- HfTiN2 (R3m): DFT-PBE calculated Eg 0.0 eV
- rhombohedral KYS2 (potassium yttrium sulfide) (R-3m, rhombohedral), under biaxial strain of +1.5% in the (0001) plane: DFT-PBE a-axis lattice constant 4.113 angstrom, unit-cell parameter c 21.88 angstrom, mass density 2.985 g cm⁻³, mean nearest-neighbor separation 2.898 angstrom, minimum first-shell distance around S 2.788 angstrom, longest S bond length in the first coordination shell 2.788 angstrom; vs measured: unstrained KYS2 (NaFeO2 type, R-3m): a = 4.022, c = 21.856 Å
- rhombohedral Li2NbBiO6 (lithium niobium bismuth oxide) (R3, rhombohedral), under biaxial strain of -1% in the (0001) plane: DFT-PBEsol average volume per atom 12 Å³/atom
- cubic calcium zirconate (Pm-3m, cubic), at a pressure of 3 GPa: PBE0@PBE calculated Eg 6.0 eV
- InGaTe2, sheet: HSE06@PBE calculated Eg 2.0 eV
- monoclinic intermetallic Ag2CuSn (P21/m, monoclinic), under biaxial strain of -1.2% in the (001) plane: PET-OMat-S (machine-learned potential) average volume per atom 18 Å³/atom
- trigonal titanium disulfide (P-3m1, trigonal): DFT (LDA) (remark: without LO-TO splitting) highest phonon wavenumber at q = 0 (without LO–TO splitting) 391 cm⁻¹
- rhombohedral ordered Ga0.5Al1.5O3 (R-3, rhombohedral), ordered R-3 structure with 12% unlike-atom pairs: DFT-PBE (remark: doubtful: it includes the strain energy of another functional's geometry) formation energy per atom -2.6 eV atom⁻¹
- AuAgCd2 (Fm-3m), on the lattice of AuAgZn2: optB88-vdW B0 217 GPa
- alpha-titanium (P63/mmc, hexagonal), +2.25% [0001] uniaxial strain: DFT (LDA) N(E) within ~0.2 eV of EF 1.074 states/eV per atom, mean Fermi velocity ⟨vF⟩ 2.739 10⁵ m/s, elastic strain energy 3.521 meV/atom, uniaxial stress (tension positive) 2.924 GPa
- tetragonal Na6Co2O5 (sodium cobalt oxide) (P42/mnm, tetragonal): PBE+U formation energy per atom -1.5 eV atom⁻¹
- orthorhombic ordered Ba0.5Sr0.5TiO3 (Amm2, orthorhombic), under biaxial strain of +1.2% in the (001) plane: rigid-ion Morse (force field) (remark: doubtful) average volume per atom 13 Å³/atom
- In3GaP4 (P-43m), -3% uniaxial strain along [110], other dimensions held: PBE+D3 calculated Eg 0.6 eV; vs measured: In0.75Ga0.25P (P63mc): band gap 1.6 eV (nanostructure, 10 K, photoluminescence assigned to band-to-band emission)
- trigonal barium disilicide (P-3m1, trigonal), keeping the CaSi2 lattice: WC N(E) within ~0.2 eV of EF 0.343 states/eV per atom
- hexagonal WSbBr (P-6m2, hexagonal): PBE+D3(BJ) mass density 9.952 g cm⁻³, mean nearest-neighbor separation 2.737 angstrom, a-axis lattice constant 3.197 angstrom, unit-cell parameter c 14.53 angstrom, mean Sb-site bond distance (CN = 3) 2.806 angstrom
- B8 magnesium telluride, under biaxial strain of -2% in the (10-10) plane: GW (G0W0@PBE) calculated minimum direct band gap 2.958 eV; vs measured: unstrained MgTe (F-43m): band gap 3.6 eV
- CuAu-ordered AlGaAs2 (P-4m2): DFT-r2SCAN average volume per atom 23 Å³/atom
- monoclinic ordered Ge0.75Si0.25 (C2/m, monoclinic), under biaxial strain of -1.6% in the (100) plane: DFT-PBEsol (remark: without LO-TO splitting) highest phonon wavenumber at q = 0 (without LO–TO splitting) 470 cm⁻¹
- hexagonal zinc telluride (P6422, hexagonal): GW (G0W0@PBE) calculated Eg 1.0 eV; vs measured: ZnTe (zinc blende, F-43m): band gap 2.25 eV
- trigonal CaH12O6Br2 (P321, trigonal), +0.5% [0001] uniaxial strain: MACE-MPA-0 (machine-learned potential) elastic strain energy 0.022 meV/atom, uniaxial stress (tension positive) 0.126 GPa
- Na2TaNbO6 (Pm): DFT-PBEsol (remark: doubtful) hole effective mass (harmonic mean over directions) 1.630 mₑ
- triclinic KCaCoF6 (potassium calcium cobalt fluoride) (P1, triclinic): PBE+U maximum local spin moment 3.270 Bohr magnetons
- rhombohedral intermetallic CoNi2Cu2 (R3m, rhombohedral), under biaxial strain of +0.75% in the (0001) plane: MACE-MPA-0 (machine-learned potential) elastic strain energy 1.420 meV/atom, average in-plane stress (tensile positive) 2.634 GPa
- cubic intermetallic CdAg2Sn (Fm-3m, cubic): PET-MAD-S 1.6 (machine-learned potential) lowest Γ-point phonon frequency excluding acoustic modes (imaginary reported as negative) 61.75 cm⁻¹
- rock salt zirconium nitride (Fm-3m, cubic), under biaxial strain of -1.5% in the (001) plane: SCAN average volume per atom 12 Å³/atom; vs measured: unstrained ZrN (Fm-3m): volume 11.99 Å³/atom (diffraction)
- orthorhombic intermetallic AgAuSn8 (C222, orthorhombic): SevenNet-0 (machine-learned potential) (remark: doubtful: it relaxed to a cell whose proportions differ from the given one's by over 8%) B0 47 GPa
- hexagonal Y2ScAlO6 (yttrium scandium aluminum oxide) (P-6m2, hexagonal), at a pressure of 9 GPa: AM05 average electron effective mass 0.85 mₑ
- hexagonal TiAl3C3 (titanium aluminum carbide) (P63/mmc, hexagonal), under biaxial strain of -1% in the (0001) plane: DFT-PBE (remark: doubtful: the average over energy may be far from the value at the Fermi level itself, and can even change the other way) N(E) within ~0.4 eV of EF 0.214 states/eV per atom
- rhombohedral SrAl2TiO6 (strontium aluminum titanium oxide) (R32, rhombohedral), at a pressure of 1.5 GPa: GLLB-SC hole effective mass (harmonic mean over directions) 1.472 mₑ
- ordered WSe1.5S0.5, 2D sheet, under an in-plane biaxial strain of +0.5%: DFT-PBE calculated Eg 1.5 eV
- Heusler AuCuZn2 (Fm-3m, cubic): PBE+SOC N(E) within ~0.2 eV of EF 0.235 states/eV per atom, mean Fermi velocity ⟨vF⟩ 13.45 10⁵ m/s
- monoclinic ordered WS1.25Te0.75 (Cm, monoclinic): MACE-MPA-0+D3(BJ) (machine-learned potential) average volume per atom 20 Å³/atom